Calculated properties

| Compound | Space group | System | Method | Remark | Result | expt. |
|---|---|---|---|---|---|---|
| CsBeF3 | P212121 | (001)-oriented surface, film thickness 6.5 Å | DFT-LDA | - | computed energy band gap 6.4 eV | - |
| LiOsF6 | R-3 | - | r²SCAN+rVV10 | doubtful: it relaxed to a cell whose proportions differ from the given one's by over 8% | largest local spin magnetic moment μ_spin 1.672 Bohr magnetons | - |
| CoCN2 | P63/mmc | neutral antisite carbon on the nitrogen sublattice, 32-atom simulation cell | r2SCAN meta-GGA | - | electronic density of states near the Fermi level (within about 0.4 eV) 0.322 states/eV per atom | - |
| La3Ni4Ga2 | C2/m | cadmium substituting for gallium, substituted fraction x = 1/6 | r2SCAN meta-GGA | - | electronic density of states near the Fermi level (within about 0.4 eV) 0.745 states/eV per atom | - |
| Zr4ZnGa | I422 | - | r2SCAN meta-GGA | - | electronic density of states near the Fermi level (within about 0.4 eV) 0.936 states/eV per atom | - |
| CaMgAsO4F | C2/c | Bi substituting for Ca, 1 in 4 | r2SCAN meta-GGA | - | substitution energy 6.8 eV | - |
| Ti2PS2 | R-3m | - | vdW-DF3-opt2 | - | electronic density of states near the Fermi level (within about 0.2 eV) 0.473 states/eV per atom | - |
| α-Zn3V2O8 | - | lead substituting for vanadium, substituted fraction x = 1/4 | r2SCAN meta-GGA | - | computed largest Eg near the Fermi energy 1.786 eV; computed ε(lowest unoccupied) − ε(highest occupied) 0.000 eV | undoped Zn3V2O8 (Cmce): band gap 2.96 eV (powder, UV-vis absorption edge with integrating sphere) |
| PtCuAl6 | P4/mmm | neutral Al-on-Pt antisite, 32-atom cell, from the pure elements | DFT-LDA | doubtful: it includes the strain energy of another functional's geometry | energy of formation 2.0 eV | - |
| KB3S5 | P1 | - | HSE06 hybrid DFT | - | computed largest Eg near the Fermi energy 3.633 eV; computed ε(lowest unoccupied) − ε(highest occupied) 3.633 eV | - |
| Mn3Fe4 | R3 | Cu substituting for Fe (site 2 of 2), 1 in 20 | r²SCAN+rVV10 | - | electronic density of states near the Fermi level (within about 0.4 eV) 0.713 states/eV per atom; spin polarisation near the Fermi level -60.98 %; net μ_spin per cell 106.8 Bohr magnetons; largest local spin magnetic moment μ_spin 3.702 Bohr magnetons | - |
| HfZrS3Se | C2/m | - | r²SCAN+D3(BJ) | - | cell parameter a 24.68 angstrom; cell parameter along the b axis 3.678 angstrom; length of lattice vector c 6.371 angstrom; D_calc 5.278 g cm⁻³; average nearest-neighbor distance 2.565 angstrom; conventional-cell β 104.6 degrees | - |
| ZrPtSe2Te2 | Cm | - | rev-vdW-DF2 | - | electronic density of states near the Fermi level (within about 0.2 eV) 0.264 states/eV per atom | - |
| CuAuBi2Te6 | Cm | - | PBE0-1/3 | doubtful: it includes the strain energy of another functional's geometry | excess enthalpy over a mechanical mixture of Cmc21 CuBiTe3 and Cmc21 AuBiTe3 1.232 meV per atom | - |
| CsLuTe2 | P63/mmc | - | HSE06 hybrid DFT | - | cell parameter a 4.474 angstrom; length of lattice vector c 17.72 angstrom; D_calc 6.085 g cm⁻³; average nearest-neighbor distance 3.250 angstrom; shortest interatomic contact 3.070 angstrom | - |
| Zr7C2N5 | P-1 | sulfur substituting for nitrogen (site 1 of 3), substituted fraction x = 1/10 | r2SCAN meta-GGA | - | cell parameter a 3.304 angstrom; cell parameter along the b axis 5.729 angstrom; length of lattice vector c 9.912 angstrom; average distance from the dopant site to its 6 nearest neighbors 2.506 angstrom; atomic volume change ΔΩ/Ω0 3.336 % | - |
| Cr3C2 | Cmcm | Sn substituting for Cr (site 1 of 2), 1 in 18 | HSE06 hybrid DFT | - | electronic density of states near the Fermi level (within about 0.4 eV) 0.429 states/eV per atom | - |
| Nb4O5 | P42/nmc | (001)-oriented surface, film thickness 7.2 Å | SG4 | - | electronic density of states near the Fermi level (within about 0.2 eV) 0.300 states/eV per atom | - |
| La6RuTe5 | C2/m | (010) surface, 13.4 Å film | DFT (PBEsol) | - | surface energy γ 0.6 J m⁻² | - |
| WPt3Cu2 | P4/mmm | (101)-oriented surface, film thickness 10.7 Å | DFT (PBEsol) | - | electronic density of states near the Fermi level (within about 0.2 eV) 0.665 states/eV per atom | - |
| chalcostibite CuSbS2 | - | tungsten substituting for copper, substituted fraction x = 1/8 | r2SCAN meta-GGA | - | net μ_spin per cell 1 Bohr magnetons; largest local spin magnetic moment μ_spin 0.477 Bohr magnetons | - |
| HoVO4 | I41/amd | (100) surface, 7.1 Å film | TASK | - | ionisation energy 6.3 eV | - |
| CsAlSe2 | C2/c | (001)-oriented surface, film thickness 11.1 Å | WC | - | ionisation energy 5.0 eV | - |
| InSb2Se | P-1 | (010)-oriented surface, film thickness 14.0 Å | TASK | - | EA 3.5 eV | - |
| SnO2 | Fd-3m | (001)-oriented surface, film thickness 11.2 Å | HSE06@PBE | - | EA 4.9 eV | SnO2 (P42/mnm): electron affinity 4.8 eV |
| FeGeO3 clinopyroxene | C2/c | (110) surface, 13.0 Å film | HSE06 hybrid DFT | - | net spin moment 0.8 μ_B/atom | - |
| Ta2NbW5 | Pmm2 | neutral antisite tungsten on the niobium sublattice, 32-atom supercell, referenced to the pure elements | DFT (PBEsol) | - | energy of formation 0.0 eV | - |
| Mn2Ga2AlIn | Amm2 | - | DFT (PBEsol) | - | electronic density of states near the Fermi level (within about 0.4 eV) 0.580 states/eV per atom; spin polarisation near the Fermi level -8.10 %; modulus of rigidity (Hill average) 66.67 GPa; Hill Young's modulus EH 164.4 GPa; largest local spin magnetic moment μ_spin 1.601 Bohr magnetons; excess enthalpy over a mechanical mixture of Amm2 MnGaAl and Amm2 MnGaIn 19.09 meV per atom | - |
| CaAu2AgZn2 | P-3m1 | - | r2SCAN meta-GGA | - | electronic density of states near the Fermi level (within about 0.2 eV) 0.345 states/eV per atom | - |
| Mg2TiO4 | P4122 | gold substituting for magnesium (4-fold site), substituted fraction x = 1/8 | DFT-LDA | doubtful: the moment doesn't fit the electron count, so bands are partly filled on this k-mesh | computed largest Eg near the Fermi energy 2.027 eV; computed ε(lowest unoccupied) − ε(highest occupied) 0.000 eV | - |
| V16AlIn | C2/m | - | r2SCAN meta-GGA | - | mean nearest-neighbour (NN) distance of aluminum for a coordination number of 14 2.854 angstrom; mean nearest-neighbour (NN) distance of indium for a coordination number of 14 2.881 angstrom | - |
| AuRhO2 | P63/mmc | - | r2SCAN meta-GGA | - | harmonic mean of the directional hole effective masses 4.188 m₀ | - |